Calculated properties

Al2Ga4N4SbP (Cm), (100) biaxial strain, ε = +3% / r2SCAN meta-GGA / N(E) within ~0.4 eV of E_F 0.091 states/eV per atom / energy relative to the unstrained structure 23.52 meV atom⁻¹ / direction-averaged in-plane stress σ_ip (positive for tension) 8.127 GPa
antiperovskite ZnNi3C / HISS / N(E) within ~0.4 eV of E_F 0.500 states/eV per atom
Mg-Ru-Sn compound Mg2RuSn (P63/mmc) / MACE-MPA-0 (machine-learned potential) / volume per atom 19.8 Å3/atom
Co-Sn compound CoSn4 (Ccce), same cell size and shape as AuSn4 / HSE06 hybrid DFT / theoretical electronic band gap 0.00 eV
MgCdS2 (I41/amd) / HSE06 hybrid DFT / theoretical lowest direct band-gap energy E_dir 2.540 eV
Al4SbAs3 (P21) / r2SCAN meta-GGA (remark: without LO-TO splitting) / highest phonon wavenumber at q = 0 (without LO–TO splitting) 353 1/cm
MgAt2 (P42/nmc) / HSE06+D3 / theoretical lowest direct band-gap energy E_dir 3.129 eV
CaS3 (Aea2) / HSE06 hybrid DFT / frequency of the lowest Γ-point optical mode (negative values denote imaginary frequencies) -53.77 1/cm
Ga3B2As4Sb (Imm2) / PET-OMat-S (machine-learned potential) / Debye characteristic temperature from elastic data 352.4 K
thorium osmium hydride (ThOsH6) (R-3m) / r2SCAN meta-GGA / E_f -0.47 eV/atom
niobium rhodium germanide (NbRhGe) (F-43m) / GGA-PBEsol / direction-averaged hole mass m_h (harmonic mean) 0.405 mₑ / VRH shear modulus G 75.47 GPa / E_VRH 200.3 GPa / elastic constant C11 267.4 GPa / elastic constant C12 156.3 GPa
GaIn3P2Sb2 (C2) / HSE06 hybrid DFT / theoretical electronic band gap 0.84 eV
cadmium zinc sulfide (CdZn2S3) (I-4m2), (001) biaxial strain, ε = -1.5% / Stillinger-Weber (force field) / energy relative to the unstrained structure 3.504 meV atom⁻¹ / direction-averaged in-plane stress σ_ip (positive for tension) -1.717 GPa
Ga2InB2As5 (R3m), at 1.5 GPa / HSE06 hybrid DFT / theoretical lowest direct band-gap energy E_dir 0.254 eV
RbLiTe (P4/nmm) / PET-OMat-S (machine-learned potential) / VRH shear modulus G 10.53 GPa / E_VRH 26.34 GPa / elastic constant C11 34.27 GPa / elastic constant C12 9.10 GPa / elastic constant C13 11.29 GPa / elastic constant C33 27.14 GPa
Ti-Nb-Ru compound TiNb2Ru3 (P4/mmm) / r²SCAN+SOC / volume per atom 15.3 Å3/atom
Ti-Zn compound TiZn2 (P-62m) / r²SCAN+SOC (remark: doubtful: the average over energy may be far from the value at the Fermi level itself, and can even change the other way) / N(E) within ~0.2 eV of E_F 0.486 states/eV per atom
Ba2SeH2 (I4/mmm) / r2SCAN meta-GGA / E_f -1.30 eV/atom
In2Ge2Ga2Te3Se3 (Amm2) / BEEF-vdW / N(E) within ~0.4 eV of E_F 0.367 states/eV per atom
hexagonal boron nitride, at 2 GPa / rev-vdW-DF2 (remark: without LO-TO splitting) / highest phonon wavenumber at q = 0 (without LO–TO splitting) 1348 1/cm; vs expt.: BN (hexagonal, AA' stacking, P63/mmc) at ambient pressure: highest zone-centre phonon 1366 cm⁻¹ (Raman spectroscopy)
In-Sn compound InSn7 (I-42m) / GGA-PBEsol / N(E) within ~0.2 eV of E_F 0.448 states/eV per atom
MgHgSi2P4 (I-4) / r2SCAN meta-GGA (remark: doubtful) / direction-averaged hole mass m_h (harmonic mean) 0.402 mₑ
Ti-Ni-In compound TiNiIn (P63/mmc), same cell size and shape as TiPtIn / GGA-PBEsol / net spin moment 0.00 μ_B/atom
ScAl3N4 (Amm2) / PET-MAD-S 1.6 (machine-learned potential) / directionally averaged lattice thermal conductivity κ_L at room temperature 89.45 W/(m·K) / orientation-averaged phonon thermal conductivity at room temperature for isotopically pure material 89.52 W/(m·K)
Cd2SiS4 (I-42m), +1% uniaxial strain along [100] / r2SCAN meta-GGA (remark: without LO-TO splitting) / highest phonon wavenumber at q = 0 (without LO–TO splitting) 529 1/cm
molybdenum zirconium nitride (Mo2ZrN) (Cmmm), same cell size and shape as Hf2ZrN / MACE-MPA-0 (machine-learned potential) / frequency of the lowest Γ-point optical mode (negative values denote imaginary frequencies) -45.02 1/cm
Ti-Co-Ni-Al compound TiCoNiAl (F-43m) / EAM (force field) / frequency of the lowest Γ-point optical mode (negative values denote imaginary frequencies) 170.4 1/cm
Hf-Ti-Pd-Al compound HfTiPd4Al2 (P-6m2) / BLYP (remark: doubtful: it includes the strain energy of another functional's geometry) / E_f -0.74 eV/atom
Cu2TlKBr3Cl (P1) / HSE06 hybrid DFT / electron effective mass m* 0.68 mₑ
Ca2Zn2GeSn (P-6m2) / PET-OMat-S (machine-learned potential) / VRH shear modulus G 35.43 GPa / E_VRH 84.15 GPa / elastic constant C11 121.2 GPa / elastic constant C12 30.34 GPa / elastic constant C13 22.63 GPa / elastic constant C33 49.58 GPa
Fe3Ru3TiHf2Ge3 (Imm2) / r2SCAN meta-GGA (remark: without LO-TO splitting) / highest phonon wavenumber at q = 0 (without LO–TO splitting) 293 1/cm
Pd-Mn compound PdMn8 (I4/mmm) / vdW-DF2 / volume per atom 12.0 Å3/atom